Computed values

With SOGGA11, we obtain for Nb2O5 (C2/m) (+1.6% uniaxial strain along [100]) (remark: doubtful: it relaxed to a cell whose proportions differ from the given one's by over 8%; without LO-TO splitting) a highest-frequency Γ mode without LO–TO splitting of 941 cm⁻¹. As measured, unstrained Nb2O5 (N, C2/m) has a highest zone-centre phonon of 995 cm⁻¹ (298 K).

With DFT (PBEsol), we obtain for the Sc-Cu-Ru-Rh compound Sc8CuRuRh2 (No. 139) (remark: without LO-TO splitting) a highest-frequency Γ mode without LO–TO splitting of 249 cm⁻¹.

Calculations on the Zr-Ru-In compound Zr2RuIn (No. 123) with hybrid DFT (HSE06) (remark: without LO-TO splitting) yield a highest-frequency Γ mode without LO–TO splitting of 214 cm⁻¹.

With PET-MAD-S 1.6+D3(BJ) (machine-learned potential), we obtain for Hf1 S2 Se2 Zr1 (No. 8) (uniaxial ε_[010] = +3%, ε_⊥ = 0) (remark: without LO-TO splitting) a highest-frequency Γ mode without LO–TO splitting of 295 cm⁻¹.

With HSE06+D3, we obtain for CaAgSeCl (R-3m) (+3% biaxial strain in the (0001) plane, other dimensions held) (remark: without LO-TO splitting) a highest-frequency Γ mode without LO–TO splitting of 241 cm⁻¹.

Calculations on wolframite InTaO4 (P2/c) (-0.5% uniaxial strain along [010]) with DFT (r2SCAN) (remark: without LO-TO splitting) yield a highest-frequency Γ mode without LO–TO splitting of 822 cm⁻¹. Measurements on unstrained InTaO4 (P2/c) find a highest zone-centre phonon of 829 cm⁻¹ (powder, Raman scattering).

With SevenNet-l3i5 (machine-learned potential), we obtain for Hg1 O1 Te3 Zn3 (No. 160) (remark: without LO-TO splitting) a highest-frequency Γ mode without LO–TO splitting of 490 cm⁻¹.

With DFT (PBEsol), we obtain for Hg6 S2 Se5 Zn1 (No. 160) ([0001]–[1-100] shear strain: +1.12%) (remark: without LO-TO splitting) a highest-frequency Γ mode without LO–TO splitting of 259 cm⁻¹.

With SevenNet-l3i5 (machine-learned potential), we obtain for ilmenite-type MnSnO3 (remark: not the ground state; without LO-TO splitting) a highest-frequency Γ mode without LO–TO splitting of 575 cm⁻¹.

Calculations on Ca2 Cd1 O6 S1 (No. 148) with PET-OMat-S (machine-learned potential) (remark: without LO-TO splitting) yield a highest-frequency Γ mode without LO–TO splitting of 709 cm⁻¹.

Calculations on zinc-blende SiC ([110]–[001] shear strain: +2.25%) with DFT (r2SCAN) (remark: without LO-TO splitting) yield a highest-frequency Γ mode without LO–TO splitting of 813 cm⁻¹. When unstrained SiC (3C (zinc blende), F-43m) is measured, the highest zone-centre phonon is 797.5 cm⁻¹ (292 K, FTIR reflectance).

With DFT (r2SCAN), we obtain for YLuAl2O6 (yttrium lutetium aluminum oxide) (No. 148) (remark: without LO-TO splitting) a highest-frequency Γ mode without LO–TO splitting of 691 cm⁻¹.

With PET-OMat-S (machine-learned potential), we obtain for the Cu-Au-Sn compound Cu2AuSn2 (No. 156) (remark: without LO-TO splitting) a highest-frequency Γ mode without LO–TO splitting of 182 cm⁻¹.

With DFT (PBEsol), we obtain for Br5 Cl1 K2 V2 (No. 38) (remark: not the ground state; without LO-TO splitting) a highest-frequency Γ mode without LO–TO splitting of 308 cm⁻¹.

Calculations on Cu3Au-type NbIr3 with PET-MAD-S 1.6 (machine-learned potential) (remark: without LO-TO splitting) yield a highest-frequency Γ mode without LO–TO splitting of 174 cm⁻¹.

Calculations on D03 Fe3Ga (P = 4 GPa) with DFT (LDA) (remark: without LO-TO splitting) yield a highest-frequency Γ mode without LO–TO splitting of 293 cm⁻¹.

With PET-OMat-S (machine-learned potential), we obtain for MgHgZn2Se4 (P-4m2) (-4.5% biaxial strain in the (001) plane, other dimensions held) (remark: without LO-TO splitting) a highest-frequency Γ mode without LO–TO splitting of 348 cm⁻¹.

With PET-OMat-S (machine-learned potential), we obtain for Zr2N (zirconium nitride) (No. 141) (remark: without LO-TO splitting) a highest-frequency Γ mode without LO–TO splitting of 509 cm⁻¹.

Calculations on the Sc-Zn-Ga compound Sc2ZnGa (No. 123) with DFT (PBEsol) (remark: without LO-TO splitting) yield a highest-frequency Γ mode without LO–TO splitting of 281 cm⁻¹.

Calculations on Al2 Fe1 Ir2 Ni1 Ti2 (No. 115) with DFT (r2SCAN) (remark: without LO-TO splitting) yield a highest-frequency Γ mode without LO–TO splitting of 410 cm⁻¹.

With DFT (LDA), we obtain for PdSi2 (palladium silicide) (No. 140) (remark: without LO-TO splitting) a highest-frequency Γ mode without LO–TO splitting of 390 cm⁻¹.

Calculations on Al1 Ga3 P1 Sb3 (No. 8) (under biaxial strain of +1% in the (010) plane) with PET-OMat-S (machine-learned potential) (remark: without LO-TO splitting) yield a highest-frequency Γ mode without LO–TO splitting of 361 cm⁻¹.

With DFT (r2SCAN), we obtain for the Zr-Ni-Cu compound ZrNiCu (No. 107) (remark: without LO-TO splitting) a highest-frequency Γ mode without LO–TO splitting of 239 cm⁻¹.

Calculations on Cs2LiScCl6 (P-3m1) (on the lattice of Cs2LiAlCl6) with DFT (r2SCAN) (remark: without LO-TO splitting) yield a highest-frequency Γ mode without LO–TO splitting of 423 cm⁻¹.

With PET-OMAD-S (machine-learned potential), we obtain for Al2B3N5 (Imm2) (remark: without LO-TO splitting) a highest-frequency Γ mode without LO–TO splitting of 1037 cm⁻¹.

With DFT (LDA), we obtain for the Mg-Y-Ag compound Mg2YAg (No. 216) (remark: without LO-TO splitting) a highest-frequency Γ mode without LO–TO splitting of 255 cm⁻¹.

Calculations on the Ti-Zn compound Ti4Zn (No. 139) (+2.4% (100) biaxial strain, out-of-plane dimension fixed) with hybrid DFT (HSE06) (remark: without LO-TO splitting) yield a highest-frequency Γ mode without LO–TO splitting of 256 cm⁻¹.

With DFT (r2SCAN), we obtain for CsRbCaBr4 (cesium rubidium calcium bromide) (No. 107) (remark: without LO-TO splitting) a highest-frequency Γ mode without LO–TO splitting of 225 cm⁻¹.

With DFT (r2SCAN), we obtain for AgCd2AlTe4 (silver cadmium aluminum telluride) (No. 121) (P = 1.5 GPa) (remark: without LO-TO splitting) a highest-frequency Γ mode without LO–TO splitting of 311 cm⁻¹.

Calculations on NiTe2 (nickel telluride) (No. 58) with optB88-vdW (remark: without LO-TO splitting) yield a highest-frequency Γ mode without LO–TO splitting of 187 cm⁻¹.

With PET-MAD-S 1.6 (machine-learned potential), we obtain for HfNbW2C4 (Cmmm) (remark: without LO-TO splitting) a highest-frequency Γ mode without LO–TO splitting of 734 cm⁻¹.

With HSEsol, we obtain for YZrSnC (yttrium zirconium tin carbide) (No. 164) (remark: without LO-TO splitting) a highest-frequency Γ mode without LO–TO splitting of 535 cm⁻¹.